{"compound": "Sr2MnWO6", "space_group": "Fm-3m", "method": "HSEsol", "largest spin moment on one atom [μB]": 4.401, "measured": "Sr2MnWO6 (P21/c): ordered moment = 4.54 μB (for Mn, 2.4 K, neutron powder diffraction)"}
{"compound": "NiBr2", "system": "ultrathin sheet, two layers, parallel, Br over Ni", "method": "DFT (LDA)", "largest spin moment on one atom [μB]": 1.338}
{"compound": "SrMnO3", "space_group": "P63/mmc", "method": "DFT-PBE", "largest spin moment on one atom [μB]": 2.439, "measured": "SrMnO3 (cubic, Pm-3m): ordered moment = 2.6 μB (for Mn, 77 K)"}
{"compound": "hexagonal EuTl2", "space_group": "#194", "method": "DFT-PBEsol", "largest spin moment on one atom [μB]": 6.617}
{"compound": "VTe2", "system": "sheet, two layers, turned 180°, Te over Te", "method": "WC", "largest spin moment on one atom [μB]": 0.984}
{"compound": "NiClBr", "system": "sheet, two layers, parallel, Cl over Ni", "method": "MS2", "largest spin moment on one atom [μB]": 1.587}
{"compound": "LaCeBr6", "space_group": "P-6", "method": "HSE06+D3(BJ)", "largest spin moment on one atom [μB]": 0.984}
{"compound": "TiGaAl2Sb2As2", "space_group": "P-4m2", "system": "2 + 2 superlattice", "method": "rVV10", "largest spin moment on one atom [μB]": 0.728}
{"compound": "CrPCl", "system": "ultrathin sheet, two layers, turned 180°, P over Cr", "method": "r2SCAN+rVV10", "largest spin moment on one atom [μB]": 2.722}
{"compound": "Pb2MnSe2Te", "space_group": "P3m1", "method": "DFT-HSE06", "largest spin moment on one atom [μB]": 4.475}
{"compound": "Bi2ScFeO6", "space_group": "R3", "system": "1 + 1 superlattice", "method": "AM05", "largest spin moment on one atom [μB]": 3.931}
{"compound": "orthorhombic HfCoNi", "space_group": "#74", "system": "1 + 1 superlattice", "method": "DFT-PBE", "remark": "doubtful", "largest spin moment on one atom [μB]": 0.426}
{"compound": "tetragonal Mn6Hg2CN", "space_group": "#123", "method": "DFT-PBE", "remark": "doubtful", "largest spin moment on one atom [μB]": 3.201}
{"compound": "VPO3", "system": "ultrathin sheet, two layers, parallel, O over a deeper O", "method": "PBE+D3(BJ)", "remark": "doubtful: the run may have ended in a false, metastable or unconverged electronic or spin state", "largest spin moment on one atom [μB]": 2.256}